DFT results

Formula, Space group, Case, Method, Remark, Atomic volume [A^3/atom], expt.
MgZnSnGeO6, R3, at 2 GPa, PBEsol, -, 10.5, -
AsCa4CsO3, P-6m2, -, PBE, -, 25.9, -
A-type La2O3, -, -2% [0001] uniaxial strain, PBE, -, 16.4, unstrained La2O3 (Ia-3): volume = 18.62 Å³/atom (diffraction)
HfO8SiZr2, Amm2, -, PBEsol, -, 10.6, -
ordered Mg0.5Zn0.5F2, P-421m, -, PBE, -, 11.8, -
Na5AuO2S, P4/mmm, -2.4% biaxial strain in the (001) plane, PBE, -, 19.3, -
CHfPbSn, P3m1, -, PBEsol, -, 21.1, -
P2Se5, Fdd2, (100) in-plane biaxial strain of -2.4%, PET-OMAD-S (machine-learned potential), -, 27.0, "unstrained P2Se5 (P21/c): volume = 26.97 Å³/atom (295 K, diffraction)"
Ca3BN3, P4/mmm, +1.5% uniaxial strain along [100], PBEsol, -, 14.5, unstrained Ca3BN3 (P4/mmm): volume = 14.78 Å³/atom (diffraction)
omega-phase Ti, -, (11-20) in-plane biaxial strain of +0.8%, GFN1-xTB (tight binding), -, 18.3, unstrained Ti (P63/mmc): volume = 17.64 Å³/atom (diffraction)
HfTaMoC3 (hafnium tantalum molybdenum carbide), C2/c, +2% [010] uniaxial strain, PET-MAD-S 1.6 (machine-learned potential), -, 11.3, -
Sr2ScBiO6 (strontium scandium bismuth oxide), P4/mmm, -, vdW-DF2, -, 15.7, -
Cd3InAlO6, R3m, -, PBEsol, -, 14.1, -
TiWO5 (titanium tungsten oxide), Pm, (001) in-plane biaxial strain of -2%, r²SCAN, -, 11.7, -
beta-N4Si3, P63/m, -, PET-OMAD-S+D3(BJ) (machine-learned potential), -, 10.4, volume = 10.42 Å³/atom (diffraction)
AlTaO4 (aluminum tantalum oxide), C2/c, -, MACE-MPA-0 (machine-learned potential), doubtful, 9.9, AlTaO4 (C2/m): volume = 11.73 Å³/atom (diffraction)
Ba2OI2, Ibam, -, PBE, -, 37.4, -
NbMo3S8 (niobium molybdenum sulfide), Pmm2, +3% [001] uniaxial strain, r²SCAN+D3(BJ), -, 18.5, -
C5Si2Sn, Cm, -, PET-OMat-S (machine-learned potential), -, 10.9, -
Ca2HfPtO6, C2/m, -, PBE, -, 12.3, -
AgCuCl2 (silver copper chloride), P3m1, at a pressure of 4 GPa, PBE+D4, doubtful: it relaxed to a cell whose proportions differ from the given one's by over 8%, 19.8, -
InGaSe2, I222, -, MACE-MPA-0 (machine-learned potential), -, 26.7, -
NiZnO2 (nickel zinc oxide), R-3m, -, rev-vdW-DF2, -, 11.6, -
LaFe2Si2 (lanthanum iron silicide), I4/mmm, -, PBEsol, -, 15.7, -